Simulation summary

compound; symmetry; system; lab value; method; remark; result
Cd2ZnSe3; Cmc21; -; -; DD-r2SCANH with spin-orbit coupling; -; DD-r2SCANH minimum direct gap minus fundamental gap 0.00 eV
SrAl2Si2O8; P-3c1, No. 165; -; -; HSE; -; computed bandgap 6.6 eV
Hf8BC7; Fm-3m, No. 225; spin-unpolarized; -; r²SCAN; -; "theoretical density 12.50 g/cm3; E_coh 7.90 eV/atom; N(EF) 0.18 per eV per atom"
tin oxide (Sn3O4); P2_1/c, No. 14; (100) slab; -; the study of adsorption in HSE06+D4 (starting from r2SCAN+rVV10's structures); -; CO adsorption energy (HSE06+D4) -0.15 eV
Ba-Ru-Ga compound BaRuGa3; Cmcm, No. 63; -; -; r²SCAN; -; magnetization M 0.0 μ_B/atom
potassium silver sulfide (K2Ag4S3); C2/m, No. 12; -; -; r²SCAN; -; computed bandgap 0.4 eV
Ba8Ag7SnTe8F8; F222; (111) surface; -; r2SCAN+rVV10; -; surface energy 0.5 J m⁻²
yttrium scandium nitride (YSc5N5); Cm, No. 8; -; -; r²SCAN; -; ΔHf -1.9 eV/atom
rubidium strontium bromide (Rb2SrBr4); Cmce, No. 64; -; -; r²SCAN; -; ΔHf -2.1 eV/atom
Zr2BS; R-3m; -; -; r2SCAN+rVV10; -; "average surface energy of the equilibrium crystal shape 1.569 J m⁻²; dominant facet family's share of the equilibrium crystal shape (ECS) area 88 %; flatness of the equilibrium crystal habit 1.09; elongation of the equilibrium crystal shape 1; Wadell sphericity of the Wulff polyhedron 0.84; formation energy at a particle size of 5 nm -1.152 eV/atom"
defect chalcopyrite HgIn2Te4; -; -; band gap = 0.86 eV (defect chalcopyrite (uncertain), 298 K); r²SCAN; -; computed bandgap 1.0 eV
K4TeO5; P4_2/mnm, No. 136; -; -; HSE; -; ΔHf -1.4 eV/atom
hafnium zirconium oxide (HfZr3O8); P-1, No. 2; -; -; r²SCAN; -; volume per atom 12 Å^3/atom
stannite Cu2CdSnSe4; I-42m, No. 121; -; -; r2SCAN+rVV10; -; magnetization M 0.0 μ_B/atom
strontium tantalum oxide (Sr5Ta4O15); P-3m1, No. 164; (01-12) slab; -; r²SCAN; -; surface energy 1.1 J m⁻²
barium tin sulfide (Ba3Sn2S7); P2_1/c, No. 14; -; -; r2SCAN+rVV10; -; bulk elastic modulus 34 GPa
PON; I212121; (011) surface; -; HSE06, as a correction to r2SCAN; about 0.6 eV less on a face of like energy; "ionization energy I from DFT-HSE06 10.01 eV; EA (HSE06) 3.27 eV"
ZrAsS; Immm, No. 71; -; -; r2SCAN+rVV10; -; volume per atom 19 Å^3/atom
Ag8V7TcF48; P-1; -; -; r²SCAN; -; bulk elastic modulus 17 GPa
lanthanum tantalum silicide (LaTaSi3); P6_3/mmc, No. 194; -; -; r²SCAN; -; volume per atom 19 Å^3/atom
BaZnGeS4; I222, No. 23; -; -; DD-r2SCANH with spin-orbit coupling; -; computed bandgap 4.1 eV
chalcopyrite MgSiAs2; I-42d; -; band gap = 1.83 eV; r²SCAN; -; computed Eg^dir 1.53 eV
cesium bismuth chloride (CsBiCl4); Cmc2_1, No. 36; -; -; r2SCAN+rVV10; -; bulk elastic modulus 15 GPa
Na2VO3; Pnma; -; -; r2SCAN+rVV10; -; bulk elastic modulus 75 GPa
SrCaBe4N4; P-3m1; -; -; a hybrid's calculation of manganese's light (HSE06 ΔSCF on r2SCAN+U's structure, scaled to measurement); -; Eem(Mn²⁺) 1.632 eV
alpha-cristobalite GeO2; -; -; "GeO2 (amorphous): density = 3.647 g/cm³; GeO2 (tetragonal, P42/mnm): cohesive energy = 4.9919 eV per atom (0 K)"; r²SCAN; -; "theoretical density 3.94 g/cm3; E_hull (compound itself excluded from the hull) 72 meV/atom; E_coh 4.93 eV/atom"
La-Ir-Cu compound La2Ir2Cu; Immm, No. 71; -; -; r²SCAN; -; magnetization M 0.0 μ_B/atom
Sr-Pd-Sn compound Sr2PdSn6; Cmce, No. 64; -; -; r²SCAN; -; volume per atom 29 Å^3/atom
iron oxide (Fe4O5); Cmcm, No. 63; -; -; r2SCAN+U; -; "shear modulus 65 GPa; elastic modulus (E) 176 GPa"
La-Ni-Ga compound La3Ni2Ga2; Pbcm, No. 57; (111) slab, spin-unpolarized; -; r²SCAN; -; surface energy 1.0 J m⁻²
strontium erbium molybdenum oxide (Sr2ErMoO6); P2_1/c, No. 14; (010) slab; -; r²SCAN; -; surface energy 1.2 J m⁻²
γ-Cu3SbS3; -; -; Cu3SbS3 (phase not stated): formation enthalpy = -189.3 kJ/mol (298 K, EMF); r²SCAN; -; ΔHf -0.3 eV/atom